First-principles data

Q: What does r²SCAN+U give for LuCu₃CrTc₃O₁₂ (R3̄, rhombohedral)?
A: The K0 is 230 GPa.

Task: estimate the r²SCAN+U result for K₂Fe₂VO₅(PO₄) (C2/m, monoclinic).
Answer: K0 35 GPa

Task: estimate the r2SCAN meta-GGA result for TiTc (Pm-3m).
Answer: K0 217 GPa

Q: What does r²SCAN+D4 give for β-TeO₂ (Pbca, orthorhombic)?
A: The K0 is 35 GPa.
As measured, it has a bulk modulus of 51.3 GPa (orthorhombic).

Task: estimate the r²SCAN+U result for Mn₂O₃ (C2/c, monoclinic).
Answer: K0 183 GPa
Experiment gives Mn2O3 (Ia-3) a bulk modulus of 169.1 GPa (powder, synchrotron X-ray diffraction in a diamond anvil cell).

Task: estimate the r2SCAN meta-GGA result for AlMoSiO5 (Pmc21).
Answer: K0 141 GPa

Task: estimate the r2SCAN meta-GGA result for Ni₄Pd₄Cu (I4/mmm, tetragonal).
Answer: K0 192 GPa

Task: estimate the r²SCAN+U result for CaNiO₂ (C2/c, monoclinic).
Answer: K0 150 GPa

Q: What does r2SCAN meta-GGA give for Cr2Mn3H5 (I4/mmm)?
A: The K0 is 145 GPa.

Q: What does r2SCAN meta-GGA give for Cs₂AgScF₆ (Fm3̄m, cubic)?
A: The K0 is 49 GPa.

Q: What does r²SCAN+rVV10 give for MnSn(OH)6 (R-3)?
A: The K0 is 80 GPa.

Task: estimate the r2SCAN meta-GGA result for Ba3Ir2O9 (R-3c).
Answer: K0 79 GPa

Task: estimate the r²SCAN+U result for Li₆Ni₃Fe₅CrO₁₅ (C2/c, monoclinic).
Answer: K0 159 GPa

Task: estimate the r2SCAN meta-GGA result for FeBe₂ (Fd3̄m, cubic).
Answer: K0 153 GPa

Q: What does r2SCAN meta-GGA give for Ba₈Sc₂Cr₄Hf₅V₂As₂O₂₀ (P4/mmm, tetragonal)?
A: The K0 is 123 GPa.

Q: What does r2SCAN meta-GGA give for Hf₂Se₃ (Cc, monoclinic)?
A: The K0 is 74 GPa.

Q: What does r2SCAN meta-GGA give for MnBe₃ (Pmm2, orthorhombic)?
A: The K0 is 108 GPa.

Task: estimate the r2SCAN meta-GGA result for Fe₅Co₂Al₇ (C2/m, monoclinic).
Answer: K0 132 GPa

Task: estimate the r2SCAN meta-GGA result for Nb₃Mn (Pm3̄n, cubic).
Answer: K0 158 GPa

Task: estimate the r2SCAN meta-GGA result for CsCl-type FeSi.
Answer: K0 273 GPa
Experimentally, it has a bulk modulus of 225 GPa (powder, experimental equation of state to 67 GPa).

Task: estimate the r2SCAN meta-GGA result for ordered Mg₂Ge₀.₅Si₀.₅O₄ (F4̄3m, cubic).
Answer: K0 183 GPa

Q: What does r2SCAN meta-GGA give for Nb₂O₃ (R3̄, rhombohedral)?
A: The K0 is 155 GPa.

Q: What does r2SCAN meta-GGA give for rocksalt ZrC (Fm3̄m, cubic)?
A: The K0 is 231 GPa.
In experiments on it, the bulk modulus is 223.1 GPa.

Task: estimate the r²SCAN+U result for FeO (I4̄m2, tetragonal).
Answer: K0 113 GPa
Measurements on FeO (wüstite, Fm-3m) find a bulk modulus of 153 GPa (298 K, isothermal, K' fixed at 4).

Task: estimate the r2SCAN meta-GGA result for Fe2Rh (Pmma).
Answer: K0 209 GPa

Q: What does r²SCAN+U give for LiCu₂O₂ (Pnma, orthorhombic)?
A: The K0 is 103 GPa.

Task: estimate the r2SCAN meta-GGA result for FeBeSi (I4mm).
Answer: K0 217 GPa

Q: What does r2SCAN meta-GGA give for Mg3SbN (R-3m)?
A: The K0 is 76 GPa.

Q: What does r²SCAN+U give for HoCr₂O₅ (P2₁/c, monoclinic)?
A: The K0 is 178 GPa.

Q: What does r²SCAN+U give for NiSbO3 (R-3)?
A: The K0 is 154 GPa.

Task: estimate the r²SCAN+U result for CsMo2Br6Cl (I41/amd).
Answer: K0 19 GPa

Task: estimate the r²SCAN+U result for ZnNi4O8 (R-3m).
Answer: K0 126 GPa